DFT results

formula; symmetry; system; functional; remark; result; expt.
ordered In0.6Ga0.4As; Imm2, orthorhombic; -; PET-MAD-S 1.6 (machine-learned potential); without LO-TO splitting; highest Γ-point phonon frequency 246 cm⁻¹; In0.6Ga0.4As (alloy, F-43m): highest zone-centre phonon = 255 cm⁻¹ (far-infrared reflectivity)
SrZn5; F-43m, cubic; -; DFT-PBEsol; doubtful; mean density of states in a window of roughly ±0.2 eV centred on E_F 0.445 states/eV per atom; -
TiTaCu4; Immm, orthorhombic; -; r2SCAN+D3(BJ)-ATM; -; computed bandgap 0.00 eV; -
Li4ZnN2; R-3m; -; DFT (LDA); -; reciprocal of the direction-averaged inverse hole effective mass 1.129 m₀; -
TaIr2Cu; I4/mmm; -; DFT-r2SCAN; without LO-TO splitting; highest Γ-point phonon frequency 204 cm⁻¹; -
Na2TlPSe4; I-42m, tetragonal; P = 4 GPa; PET-OMat-S (machine-learned potential); without LO-TO splitting; highest Γ-point phonon frequency 419 cm⁻¹; -
Al4CO4; Cmc21; +1% uniaxial strain along [010]; DFT-HSE06; -; computed minimum direct energy gap 5.344 eV; -
Co2HfGe2; I4/mmm, tetragonal; -; PET-OMat-S (machine-learned potential); -; largest normal-mode wavenumber at the simulation cell's Brillouin-zone center 349.3 cm⁻¹; -
WSTe; R3m, rhombohedral; +2% equibiaxial strain in (0001), other strain components zero; rVV10; -; lowest ω_opt(Γ) (< 0 if imaginary) 18.36 cm⁻¹; -
Ga3AlN3P; R3m, rhombohedral; -; PET-OMat-S (machine-learned potential); -; B_0 132 GPa; -
Ba4Mg3ZnAl2; Cm; -; r2SCAN+SOC; -; average volume per atom 33.9 A^3/atom; -
VRe; Pm-3m, cubic; -; DFT-r2SCAN; -; "electron-phonon coupling constant λ 0.334; average distance an electron travels between collisions at 300 K 12.27 nm"; -
CaF2; P42/mnm, tetragonal; -; DFT-HSE06; -; computed minimum direct energy gap 8.910 eV; CaF2 (Fm-3m): smallest direct gap = 12.1 eV (far-UV reflectance)
C15 NbCr2; Fd-3m; +0.8% uniaxial strain along [001]; PET-OMat-S (machine-learned potential); -; average volume per atom 14.0 A^3/atom; unstrained NbCr2 (Fd-3m): volume = 14.13 Å³/atom (diffraction)
ordered Mg0.25Cd0.75Te; Amm2, orthorhombic; -; DFT-r2SCAN; -; formation enthalpy -0.69 eV atom⁻¹; -
BAl3P3Sb; Pmm2, orthorhombic; -; PET-MAD-S 1.6 (machine-learned potential); -; "modulus of rigidity (Hill average) 43.65 GPa; Hill-averaged Young's modulus 111.5 GPa; polycrystalline Poisson's ratio ν (Hill average) 0.277; empirical-model Hv 6.591 GPa; v_L (polycrystal) 6.661 km s⁻¹; polycrystalline shear wave velocity 3.701 km s⁻¹"; -
RbBiSeTe; R3m, rhombohedral; -; PET-MAD-S 1.6 (machine-learned potential); -; average volume per atom 35.8 A^3/atom; -
Mg4PdAl; I422, tetragonal; -; DFT-r2SCAN; -; "basal-plane ρ_e-ph at 300 K 8.220 μΩ cm; c-axis electron-phonon resistivity at 300 K 8.488 μΩ cm; electron-phonon coupling constant λ 0.262; average distance an electron travels between collisions at 300 K 17.88 nm"; -
Au3AgZn2; P4/mmm, tetragonal; in the unit cell of Au3AgCu2; DFT-r2SCAN; -; "average nearest-neighbour interatomic distance 2.724 angstrom; Zn-site bond length averaged over the 12 nearest neighbours 2.756 angstrom"; -
ordered SrAg4Zn0.5Hg0.5; P-6m2, hexagonal; -; DFT-r2SCAN; without LO-TO splitting; highest Γ-point phonon frequency 204 cm⁻¹; -
ordered Ge0.875Si0.125; Cm, monoclinic; -; DFT (LDA); -; lowest ω_opt(Γ) (< 0 if imaginary) 64.91 cm⁻¹; -
TiSiC2; P3m1, trigonal; P = 12 GPa; DFT-HSE06; -; computed minimum direct energy gap 1.679 eV; -
ordered SnPtS3Te0.5Se0.5; Cm, monoclinic; -; r2SCAN+D3(BJ); -; formation enthalpy -0.52 eV atom⁻¹; -
zinc blende MgSe; -; -; DFT (LDA); -; average volume per atom 25.3 A^3/atom; -
TaCuGeSi; P4/nmm, tetragonal; -; DFT (LDA); -; average volume per atom 14.1 A^3/atom; -
Bi2STeCl2; P3m1, trigonal; +2% strain along the [0001] axis, no transverse cell relaxation; DFT (LDA); -; computed minimum direct energy gap 0.935 eV; -
Al3NPAs; P3m1, trigonal; -; DFT-PBEsol; -; average volume per atom 17.6 A^3/atom; -
CaSiAs2; I-42d, tetragonal; -; DFT-r2SCAN; -; formation enthalpy -0.70 eV atom⁻¹; -
NaLiZnPbSe4; Pc, monoclinic; -; r2SCAN+rVV10+SOC; -; computed minimum direct energy gap 0.977 eV; -
BaCaSn; P-1, triclinic; -; BEEF-vdW; doubtful: it relaxed to a cell whose proportions differ from the given one's by over 8%; average volume per atom 39.7 A^3/atom; -
AgGaSe2; P42/m, tetragonal; -; r2SCAN+D3(BJ)+SOC; -; average volume per atom 29.0 A^3/atom; AgGaSe2 (I-42d): volume = 24.26 Å³/atom (diffraction)
ordered Zn0.25Mg0.75; P-6m2, hexagonal; -; DFT-PBEsol; -; average volume per atom 20.2 A^3/atom; -